Task: estimate the DFT-PBEsol result for WO3 (space group P21/c).
Answer: atomic volume 14 Å^3/atom
In experiments on WO3 (P4/nmm), the volume is 13.83 Å³/atom (diffraction).

Task: estimate the DFT-PBEsol result for ZrNb7 (space group P2/m) (-1.5% biaxial strain in the (100) plane).
Answer: atomic volume 18 Å^3/atom

Task: estimate the DFT-PBEsol result for SnGe6Si3 (space group Cm) ([100] axis strained uniaxially by -1.2%).
Answer: atomic volume 23 Å^3/atom

Q: What does DFT-PBE give for K2SBr3I3 (space group R3m)?
A: The atomic volume is 38 Å^3/atom.